Calculated properties

Crystal & Space group & Theory & Remark & Volume [A^3/atom] & measured \\
\hline
NbPtGe & Pnma & r2SCAN+SOC & - & 16.0 & - \\
Sc$_4$MnAl$_3$ & P4/mmm, No. 123 & PET-OMat-S (machine-learned potential) & doubtful: it relaxed to a cell whose proportions differ from the given one's by over 8% & 18.5 & - \\
Na$_2$LiBiO$_4$ & Fmmm, No. 69 & DFT-PBEsol & doubtful: it relaxed to a cell whose proportions differ from the given one's by over 8% & 12.8 & - \\
ordered AlP$_{0.8}$As$_{0.2}$ & Cm, No. 8 & DFT-r2SCAN & - & 21.0 & - \\
Sc$_2$BiSbS$_4$ & C2, No. 5 & DFT-HSE06 & - & 24.2 & - \\
Fe5Ir7 & Cmmm & DFT-PBEsol & not the ground state & 12.7 & - \\
Ca$_2$Rh$_2$SiGeN$_2$ & P2$_1$/m, No. 11 & DFT-HSE06 & - & 16.1 & - \\
In$_3$Al$_2$P$_4$Sb & R3m, No. 160 & DFT-r2SCAN & - & 25.4 & - \\
lithium monoarsenide & P2$_1$/c, No. 14 & DFT (LDA) & - & 16.9 & volume 18.01 Å³/atom (diffraction) \\
Fe6MnCo2 & R-3 & DFT-r2SCAN & - & 11.8 & - \\
Mg2MoWSe8 & P2 & AM05 & - & 23.3 & - \\
VPt$_3$ & P6$_3$/mmc, No. 194 & MEAM (force field) & - & 14.5 & VPt3 (Pm-3m): volume 14.59 Å³/atom (diffraction) \\
ZrFeH & Pmma, No. 51 & SOGGA11 & - & 11.8 & - \\
RbZnI$_3$ & C2/m, No. 12 & SevenNet-0+D3(BJ) (machine-learned potential) & - & 40.3 & - \\
rock-salt AgBr & Fm-3m & DFT-PBEsol & - & 22.8 & volume 24.07 Å³/atom (diffraction) \\
Sc$_3$GaO & Cmcm, No. 63 & DFT-r2SCAN & - & 16.7 & - \\
SrNi2Sb2 & P4/nmm & DFT-r2SCAN & - & 20.7 & - \\
InAl5Sb5As & Pm & DFT-r2SCAN & - & 29.3 & - \\
Zn$_2$CdHgTe$_2$Se$_2$ & C2, No. 5 & Stillinger-Weber (force field) & - & 28.0 & - \\
BaCu2P2 & P4/nmm & MACE-MPA-0 (machine-learned potential) & - & 18.6 & - \\
SnGe3STe3 & Pm & AM05 & - & 27.1 & - \\
Hf2ZrS5Te & P1 & r2SCAN+D3(BJ) & - & 24.3 & - \\
SrCaSi & P-62m, No. 189 & DFT-PBEsol & - & 29.4 & SrCaSi (Pnma): volume 30.63 Å³/atom (diffraction) \\
La$_2$Zn$_2$AlIn & Cm, No. 8 & BEEF-vdW & - & 24.9 & - \\
Cu2MoBr6 & R-3 & r2SCAN+D3(BJ) & - & 25.6 & - \\
GeBi2Se4 & R-3m & DFT (LDA) & - & 25.5 & - \\
Ru$_5$Si & P2/m, No. 10 & DFT-PBEsol & - & 13.3 & - \\
Nb$_3$V$_2$Ru$_3$ & Amm2, No. 38 & DFT-r2SCAN & - & 15.1 & - \\
phosphorus pentabromide & Pbcm, No. 57 & MACE-MPA-0 (machine-learned potential) & - & 40.7 & volume 32.83 Å³/atom (diffraction) \\
Y$_2$Co$_3$Ge & P6$_3$/mmc, No. 194 & DFT-PBEsol & - & 15.1 & - \\
Sc$_4$Rh$_3$Cu & P4/mmm, No. 123 & DFT-r2SCAN & - & 16.7 & - \\
HfRhZn$_2$ & Cmm2, No. 35 & DFT-r2SCAN & - & 15.8 & - \\